Simulation summary

TlYSe2 (R-3m) was studied in the RPA on the volume (on r²SCAN's orbitals), where its V_RPA equals 28.57 Å³ per atom. Within the RPA on the volume (on r²SCAN's orbitals), Pt2HfSi (Pnma) is found to have a V_RPA of 15.94 Å³ per atom. Within the RPA on the volume (on r²SCAN's orbitals), Li6O5PCl (No. 216) is found to have a V_RPA of 10.57 Å³ per atom. Within the RPA on the volume (on r²SCAN's orbitals), CoMo2B2 (No. 71) is found to have a V_RPA of 10.23 Å³ per atom. Within the RPA on the volume (on r²SCAN's orbitals), V4CuLi3O12 (No. 5) is found to have a V_RPA of 12.06 Å³ per atom. Within the RPA on the volume (on r²SCAN's orbitals), ThSi (Pnma) is found to have a V_RPA of 24.19 Å³ per atom. Experiment gives it a volume of 24.08 Å³/atom (diffraction). Y3AlO6 (Cmc21) was studied in the RPA on the volume (on r²SCAN's orbitals), where its V_RPA equals 12.98 Å³ per atom. Zn3(AsO4)2·4H2O (P-1) was studied in the RPA on the volume (on r²SCAN's orbitals), where its V_RPA equals 9.74 Å³ per atom. Within the RPA on the volume (on r²SCAN's orbitals), SnCdAg2Te4 (No. 121) is found to have a V_RPA of 33.26 Å³ per atom. Within the RPA on the volume (on r²SCAN's orbitals), Zn3MgS4 (No. 215) is found to have a V_RPA of 20.48 Å³ per atom. Within the RPA on the volume (on r²SCAN's orbitals), dehydrated hemimorphite (Zn4Si2O9H2) is found to have a V_RPA of 13.73 Å³ per atom. scheelite WSrO4 (No. 88) was studied in the RPA on the volume (on r²SCAN's orbitals), where its V_RPA equals 14.59 Å³ per atom. Hf4CuSi4 (C2/m) was studied in the RPA on the volume (on r²SCAN's orbitals), where its V_RPA equals 16.29 Å³ per atom. As measured, it has a volume of 16.43 Å³/atom (296 K, diffraction). Within the RPA on the volume (on r²SCAN's orbitals), Co9Zr2Th (No. 166) is found to have a V_RPA of 14.04 Å³ per atom. Within the RPA on the volume (on r²SCAN's orbitals), TaZrAlO6 (No. 102) is found to have a V_RPA of 11.13 Å³ per atom. Within the RPA on the volume (on PBEsol's orbitals), ScNaCl4 (No. 60) is found to have a V_RPA of 25.02 Å³ per atom. In the lab, ScNaCl4 (Pbcn) shows a volume of 25.52 Å³/atom (diffraction). dittmarite-type KMgPO4·H2O was studied in the RPA on the volume (on r²SCAN's orbitals), where its V_RPA equals 10.89 Å³ per atom. When it is measured, the volume is 10.95 Å³/atom (224 K, diffraction). Within the RPA on the volume (on r²SCAN's orbitals), CaAl2O4 (P21) is found to have a V_RPA of 12.86 Å³ per atom. In the lab, CaAl2O4 (P21/c) shows a volume of 12.76 Å³/atom (diffraction). Pb3K4O8 (No. 166) was studied in the RPA on the volume (on r²SCAN's orbitals), where its V_RPA equals 17.69 Å³ per atom. Within the RPA on the volume (on r²SCAN's orbitals), GaVO4 (P2/c) is found to have a V_RPA of 9.75 Å³ per atom. Within the RPA on the volume (on r²SCAN's orbitals), Sr4SbAsO (I4mm) is found to have a V_RPA of 28.77 Å³ per atom. Within the RPA on the volume (on r²SCAN's orbitals), Li4Ge3 (No. 71) is found to have a V_RPA of 15.11 Å³ per atom. rhombohedral Sb2Te3 (R-3m) was studied in the RPA on the volume (on r²SCAN's orbitals), where its V_RPA equals 32.27 Å³ per atom. In experiments on it, the volume is 31.24 Å³/atom (diffraction). Within the RPA on the volume (on r²SCAN's orbitals), ZnHf3O (No. 63) is found to have a V_RPA of 16.04 Å³ per atom.